formula & symmetry & system & theory & theoretical VBM–CBM gap [eV] & measured \\
\hline
Y$_{2}$O$_{3}$ & R$\bar{3}$c & - & DFT (r2SCAN) & 5.06 & Y2O3 (bixbyite, Ia-3): band gap = 5.5 eV \\
Y$_{3}$GeC & Pm$\bar{3}$m & - & hybrid DFT (HSE06) & 0.00 & - \\
Rh$_{2}$EuGe$_{2}$ & I4/mmm & (1 0 0) face, 8.2 Å slab & hybrid DFT (HSE06) & 0.00 & - \\
Cs$_{2}$GeI$_{4}$ & I4/mmm & (1 0 0) face, 14.5 Å slab & hybrid DFT (HSE06) & 1.58 & - \\
Al₂CuAgTe₄ & I4̄2m, #121 & - & DFT (PBEsol) & 0.59 & - \\
Cd$_{2}$SrBaSb$_{2}$Br$_{2}$ & P2/m & - & hybrid DFT (HSE06) & 0.89 & - \\
Co$_{3}$MoTi$_{4}$ & P4/mmm & - & DFT (PBEsol) & 0.00 & - \\
Al$_{4}$Cu$_{2}$Ti$_{3}$ & C2/m & - & HISS & 0.00 & - \\